Simulation summary

formula	symmetry	system	experimental value	theory	remark	result
Al2Ti2GeO9	C2/m	N substituting for O (site 1 of 7), 1 in 18	-	TM	-	computed largest Eg near the Fermi energy 1.313 eV; computed E_gap (HOMO-LUMO) 1.313 eV
Li2ZnSnS4	Pc	Pb substituting for Li (site 1 of 2), 1 in 8	undoped Li2ZnSnS4 (Pc): band gap = 2.87 eV (powder, diffuse reflectance)	DFT (PBEsol)	-	computed largest Eg near the Fermi energy 1.252 eV; computed E_gap (HOMO-LUMO) 0.000 eV
La2 Mo1 O6	I41/acd	-	optical gap = 3.65 eV (at an unstated temperature, by reflection spectroscopy, on a powder)	r2SCANh	-	computed largest Eg near the Fermi energy 3.897 eV; computed E_gap (HOMO-LUMO) 3.897 eV
In1 O6 Sb1 Sr2	C2/m	neutral vacant oxygen site (4-fold site), 30 atoms/cell	In1 O6 Sb1 Sr2 (P21/c): optical gap = 4.0 eV (roughly, leaving aside a weak absorption at lower energies, at room temperature, by diffuse reflectance, on a powder)	BLYP+D3(BJ)	-	computed largest Eg near the Fermi energy 1.365 eV; computed E_gap (HOMO-LUMO) 1.365 eV
MgZnO2	I-42d	Li substituting for Zn, under +0.75% of biaxial strain in the (001) plane, 25% Li	Mg0.5Zn0.5O (alloy): band gap = 4.5 eV (film)	HSE06 hybrid DFT	-	computed largest Eg near the Fermi energy 3.381 eV; computed E_gap (HOMO-LUMO) 0.000 eV; total magnetic moment per cell 1 μB; maximum site-projected spin moment 0.229 μB
monoclinic Ga2Se3	-	phosphorus substitutional on gallium (site 2 of 2), substitution level 1/12	undoped Ga2Se3 (β, Cc): band gap = 1.98 eV (300 K, indirect, optical absorption)	HSE06 hybrid DFT	-	computed largest Eg near the Fermi energy 1.859 eV; computed E_gap (HOMO-LUMO) 1.859 eV
Bi2Sb4SeTe8	P3m1	neutral Bi-on-Te antisite (site 3 of 8), 45-atom cell	-	HSE06+D3(BJ)	-	computed largest Eg near the Fermi energy 0.361 eV; computed E_gap (HOMO-LUMO) 0.000 eV
ordered Cd0.75Zn0.25S	Amm2	neutral zinc-on-cadmium antisite defect (site 1 of 2), 32 atoms/cell	-	r2SCAN meta-GGA	-	computed largest Eg near the Fermi energy 1.661 eV; computed E_gap (HOMO-LUMO) 1.661 eV
ordered Mg0.25Cd0.75Te	P-43m	sulfur substitutional on tellurium, substitution level 1/16	-	r2SCAN meta-GGA	-	computed largest Eg near the Fermi energy 1.554 eV; computed E_gap (HOMO-LUMO) 1.554 eV
MgO2	Pa-3	Zr substituting for Mg, 1 in 8	MgO2 (Pa-3): optical gap = 4.41 eV (nanostructure, UV-Vis absorption)	BEEF-vdW	-	computed largest Eg near the Fermi energy 2.090 eV; computed E_gap (HOMO-LUMO) 2.090 eV
famatinite-type In0.25Ga0.75P	-	neutral vacant indium site, 32 atoms/cell	-	HSE06 hybrid DFT	doubtful: the moment doesn't fit the electron count, so bands are partly filled on this k-mesh	computed largest Eg near the Fermi energy 1.295 eV; computed E_gap (HOMO-LUMO) 0.000 eV; total magnetic moment per cell 0.750 μB; maximum site-projected spin moment 0.089 μB
GaBiTe2	R-3m	-	-	HSE06 hybrid DFT	-	computed largest Eg near the Fermi energy 0.399 eV; computed E_gap (HOMO-LUMO) 0.399 eV
Ge1 Mg1 P2	I-42d	bromine substitutional on phosphorus, substitution level 1/16	undoped Ge1 Mg1 P2 (sphalerite, F-43m): band gap = 2.0 eV	PBEsol+D3(BJ)	-	computed largest Eg near the Fermi energy 0.667 eV; computed E_gap (HOMO-LUMO) 0.418 eV
GeS2	Fdd2	C substituting for Ge (site 2 of 2), 1 in 12	undoped GeS2 (amorphous, glass): optical gap = 3.2 eV (approximate)	HSE06 hybrid DFT	-	computed largest Eg near the Fermi energy 3.338 eV; computed E_gap (HOMO-LUMO) 3.338 eV
Ga2 Hf1 Mg1 O6	R3	-	-	HSE06 hybrid DFT	-	computed largest Eg near the Fermi energy 5.432 eV; computed E_gap (HOMO-LUMO) 5.432 eV
Bi1 I1 Mn1 Se2	C2/m	silicon substitutional on bismuth, doped with 16.7% silicon	-	HSE06 hybrid DFT	not the ground state; doubtful	computed largest Eg near the Fermi energy 1.445 eV; computed E_gap (HOMO-LUMO) 1.445 eV
Hf3 O8 Sr2	C2/m	sulfur substitutional on oxygen (site 2 of 3), substitution level 1/16	-	r2SCAN meta-GGA	-	computed largest Eg near the Fermi energy 4.282 eV; computed E_gap (HOMO-LUMO) 4.282 eV
Al1 B1 N1 P1	R3m	neutral oxygen interstitial, 64 atoms/cell	-	DD-PBE0	-	computed largest Eg near the Fermi energy 1.575 eV; computed E_gap (HOMO-LUMO) 1.575 eV
Ce1 Cs1 Cu1 S3	Cmcm	thorium substitutional on cerium, substitution level 1/6	-	HISS	-	computed largest Eg near the Fermi energy 2.307 eV; computed E_gap (HOMO-LUMO) 2.307 eV
ordered In0.5Ga0.5P0.5As0.5	P2	-	-	r2SCAN+rVV10	-	computed largest Eg near the Fermi energy 0.770 eV; computed E_gap (HOMO-LUMO) 0.770 eV
Li1 O6 Pb2 Sc1	R3	indium substitutional on lead (site 1 of 2), doped with 7.14% indium	-	PBE0	doubtful: the run may have ended in a false, metastable or unconverged electronic or spin state	computed largest Eg near the Fermi energy 1.959 eV; computed E_gap (HOMO-LUMO) 0.000 eV
Ba1 In2 S2 Se2	Cccm	-	-	HSEsol	-	computed largest Eg near the Fermi energy 2.885 eV; computed E_gap (HOMO-LUMO) 2.885 eV
delafossite CuAlO2	R-3m	zinc substitutional on aluminum, substitution level 1/7	-	DFT (PBEsol)	-	computed largest Eg near the Fermi energy 1.959 eV; computed E_gap (HOMO-LUMO) 0.000 eV
orthorhombic LaInO3	Pnma	sulfur substitutional on oxygen (4-fold site), substitution level 1/24	-	HISS	-	computed largest Eg near the Fermi energy 4.762 eV; computed E_gap (HOMO-LUMO) 4.762 eV
Al5 Ga2 N7	Imm2	-	-	HSE06 hybrid DFT	-	computed largest Eg near the Fermi energy 4.353 eV; computed E_gap (HOMO-LUMO) 4.353 eV
Br2 O5 Sb4	P21/c	neutral hydrogen interstitial, 44 atoms/cell	undoped Br2 O5 Sb4 (P21/c): band gap = 3.4 eV (powder, UV-vis absorption edge)	HSE06 hybrid DFT	-	computed largest Eg near the Fermi energy 2.922 eV; computed E_gap (HOMO-LUMO) 0.000 eV
Ag2ZnSnS4	I-42m	-	-	B3LYP	-	computed largest Eg near the Fermi energy 1.569 eV; computed E_gap (HOMO-LUMO) 1.569 eV
ordered Hg0.5Zn0.5Se0.5Te0.5	P1	copper substitutional on zinc (next to 2 Se and 2 Te), substitution level 1/8	-	r2SCAN meta-GGA	-	computed largest Eg near the Fermi energy 0.235 eV; computed E_gap (HOMO-LUMO) 0.000 eV
ordered Hg0.5Zn0.5Te	I-42d	antimony substitutional on tellurium, substitution level 1/16	-	HSE06 hybrid DFT	-	computed largest Eg near the Fermi energy 0.794 eV; computed E_gap (HOMO-LUMO) 0.000 eV
SnGeSSe3	P21/m	Cl substituting for S, 1 in 4	-	HSE06+D3(BJ)	-	computed largest Eg near the Fermi energy 0.637 eV; computed E_gap (HOMO-LUMO) 0.000 eV
corundum-type In2O3	R-3c	-	optical gap = 3.7 eV (corundum (α))	DSH	-	computed largest Eg near the Fermi energy 3.720 eV; computed E_gap (HOMO-LUMO) 3.720 eV
davemaoite (CaSiO3)	Pm-3m	antimony substitutional on calcium, substitution level 1/8	-	r2SCAN meta-GGA	doubtful: the cell's symmetry or starting geometry may have kept it from a lower structure	computed largest Eg near the Fermi energy 4.526 eV; computed E_gap (HOMO-LUMO) 0.000 eV